First-principles data

We ran DFT-r2SCAN on YSnRuO6 in Pna21 and found that its cell volume per atom is 12.0 A^3/atom.
When GeSiN2 in P3m1 is calculated with r²SCAN+rVV10, the modulus of rigidity is 46 GPa and the Young modulus is 118 GPa.
When WTc3 in P6_3/mmc, No. 194 is calculated with DFT-r2SCAN, the net magnetization is 0.00 μB/atom.
We ran Boltzmann equation in PET-MAD, on a structure that the potential relaxed and DFT didn't on Rb3K3BaPb8O12 in R3, No. 146 (temperature: 300) and found that its average phonon thermal conductivity at 300 K from Boltzmann transport with an ML potential is 0.66 W/m·K, its κ_L along the highest-κ_L direction (BTE, MLIP, 300 K) is 0.67 W/m·K, its κ_L along the lowest-κ direction at 300 K (MLIP, BTE) is 0.64 W/m·K, its κ_L,max/κ_L,min at 300 K (MLIP, BTE) is 1.04, its isotopically pure mean κ_L at 300 K (MLIP, BTE) is 0.66 W/m·K and its average fractional linewidth Γ/ω at T = 300 K from the phonon BTE with an ML potential is 6.75 %.
We ran Boltzmann equation in PET-MAD, on a structure that the potential relaxed and DFT didn't on Ti2Ta2O9 in Pmmn, No. 59 (temperature: 300) and found that its average phonon thermal conductivity at 300 K from Boltzmann transport with an ML potential is 5.09 W/m·K, its isotopically pure mean κ_L at 300 K (MLIP, BTE) is 5.10 W/m·K, its average fractional linewidth Γ/ω at T = 300 K from the phonon BTE with an ML potential is 2.96 %, its off-diagonal fraction κ_OD/κ_L at 300 K (phonon Boltzmann transport, MLFF) is 8.68 %, its four-phonon scattering fraction for heat-carrying phonons at 300 K (BTE, MLIP) is 9.7 % and its phonon MFP at 50% of cumulative κ_L at 300 K from the Boltzmann transport equation with an MLIP is 19.8 nm.
We ran DFT-r2SCAN on the (101) face of TlV3O8 in P2_1/m, No. 11 (remark: perhaps lowered by a distortion) and found that its surface energy γ is 0.41 J m-2.
When KCuO in Cmcm is calculated with DFT-r2SCAN, the modulus of rigidity is 11 GPa and the Young modulus is 28 GPa.
When rutile NbO2 in P42/mnm is calculated with Meep, on r²SCAN, the contrast for dense lines and spaces on the mask is 96.3 % and the mask's best-focus shift between two pitches is 7.1 nm.
When Sc2Ir2GeSi in Pmc2_1, No. 26 is calculated with DFT-r2SCAN, the net magnetization is 0.00 μB/atom.
We ran DFT-r2SCAN on NaMg6InS8 in Fm-3m, No. 225 and found that its net magnetization is 0.00 μB/atom.
We ran DFT-r2SCAN on Ba3Ca4Ru in C2/m, No. 12 and found that its modulus of rigidity is 8 GPa and its Young modulus is 19 GPa.
When ordered GaAs0.75P0.25 in P-43m, No. 215 is calculated with DFT-HSE06, the calculated smallest direct band-gap energy E_g,dir is 1.61 eV, the calculated SOC-corrected band gap is 1.51 eV, the ρ is 4.99 g/cm3 and the energy above the lowest-energy combination of other phases is 7 meV/atom. In experiments on GaAs0.75P0.25 (alloy, F-43m), the band gap is 1.72 eV (film, photoluminescence).